Neutral interstitial O in Ge₃SiO₈ [C2] (cell size N_atoms = 24) was studied in r2SCAN meta-GGA, where its maximum change in position of a host atom equals 0.679 angstrom.
Within MACE-MPA-0 (machine-learned potential), Zn incorporated on the Co sublattice in B20 cobalt monosilicide [P2₁3] (1/16 substitution) is found to have a substitutional energy of 2.6 eV.
Within GGA-PBE, a slab model of the (001) surface of NiCoFe (around 12 Å in thickness, indices relative to the ordered structure's axes) is found to have a cell parameter a of 2.709 angstrom, a unit-cell parameter b of 4.115 angstrom, an average nearest-neighbour interatomic distance of 2.442 angstrom and a vertical distance between the top and bottom atoms of 10.18 angstrom.
Within GGA-PBE, the (100) face of MnP-type platinum silicide (thickness t = 8.4 Å) is found to have an electronic density of states near the Fermi level (within about 0.2 eV) of 0.358 states/eV per atom.
AlScN₂ [Pmn2₁] was studied in GGA-PBEsol, where its mean clamped-ion dielectric constant equals 6.306.
Within r2SCAN meta-GGA, the (100) face of PdPt₅Si₃ [C2] (thickness t = 6.1 Å) (remark: doubtful: it includes the strain energy of another functional's geometry) is found to have a specific surface energy of 1.5 J/m².
face-centered cubic lanthanum was studied in PET-OMat-S (machine-learned potential), where its volume per atom equals 37 Å^3/atom. Experimentally, it has a volume of 37.30 Å³/atom (diffraction).
Within GGA-PBEsol, Cu incorporated on the Au sublattice in AuCoSi₂ [Pmn2₁] (12.5% Cu doping) is found to have an electronic density of states near the Fermi level (within about 0.4 eV) of 0.364 states/eV per atom.
The (111) surface of L12 Fe3Pt [Pm-3m] (8.5 Å film) was studied in WC (remark: doubtful: it includes the strain energy of another functional's geometry), where its specific surface energy equals 2.2 J/m².
Within GGA-PBEsol, kesterite-type CZTS (at a (001) biaxial strain of +2%) is found to have a cell parameter a of 5.490 angstrom and a cell parameter along the c axis of 10.46 angstrom. When unstrained Cu2ZnSnS4 (kesterite, I-4) is measured, a = 5.434, c = 10.868 Å (powder, X-ray diffraction).
HfCl4 [P2/c] was studied in PBE+D3(BJ), where its cell parameter a equals 6.307 angstrom, its unit-cell parameter b equals 7.388 angstrom, its cell parameter along the c axis equals 6.175 angstrom, its D_calc equals 3.899 g/cm3, its average nearest-neighbour interatomic distance equals 2.376 angstrom and its β (conventional cell) equals 108.5 degrees. Experiment gives it a = 6.327, b = 7.377, c = 6.2 Å (diffraction, on the paper's own axes) and a density of 3.9 g/cm³.
The (010) face of Sn₂SiGe₃ [Cm] (hydrogen-terminated film, 8.5 Å thick) was studied in GGA-PBE, where its electron affinity equals 3.7 eV.